DFT results

Compound; Symmetry; Functional; Result; measured
Mg5InSi; #123; r2SCAN; resistivity ρ at 300 K 16 μΩ·cm; -
germanium oxide (GeO2); #140; r²SCAN+rVV10; formation energy per atom -1.5 eV atom⁻¹; GeO2 (phase not stated): formation enthalpy = -580 kJ/mol (298 K)
Cd3Zn2(PO4)2; #14; r²SCAN+rVV10; formation energy per atom -1.8 eV atom⁻¹; -
CaICl3; #8; r²SCAN+rVV10; magnetization M 0.0 Bohr magnetons per atom; -
La2Al2I; P63/mmc; r2SCAN; "unscreened plasma frequency ωp from the r²SCAN functional 2.87 eV; electrical resistivity of a square nanowire 8 nm wide at 300 K (r2SCAN) 40.3 μΩ·cm; electrical resistivity due to phonon scattering at 77 K, calculated with Ziman's formula and the r2SCAN functional 6.01 μΩ·cm; temperature coefficient of the phonon-limited resistivity at 300 K in r2SCAN 0.356 % per K; r2SCAN Drude scattering time τ at 300 K 18.0 fs; ratio of the largest to the smallest principal resistivity calculated with r2SCAN 10.16"; -
rock-salt zinc telluride; -; r²SCAN+rVV10; formation energy per atom -0.2 eV atom⁻¹; ZnTe (F-43m): formation enthalpy = -120 kJ/mol (298 K, thermochemical tables)
B2 YZn; -; PBEsol, Reuss's bound at 300 K; Reuss lower bound on the bulk modulus at T = 300 K from GGA-PBEsol 64 GPa; bulk modulus = 64.2 GPa (single crystal, from single-crystal elastic constants)
TiNbC2; #194; r2SCAN; "formation energy ΔEcp relative to the most competing phases 65 meV atom⁻¹; total density of states (TDOS) at EF 0.49 per eV per atom"; -
Pt2CuAg; #166; phonons alone in PBEsol, at 300 K; electron MFP at 300 K 26.7 nm; -
Ag2Nb4O11; Cc; r2SCAN; magnetization M 0.0 Bohr magnetons per atom; -
LuNiBC; #129; r2SCAN; formation energy per atom -0.6 eV atom⁻¹; -
thallium tetrachloroaurate (TlAuCl4); #15; r²SCAN+rVV10; volume 27 Å³ per atom; volume = 28.26 Å³/atom (diffraction)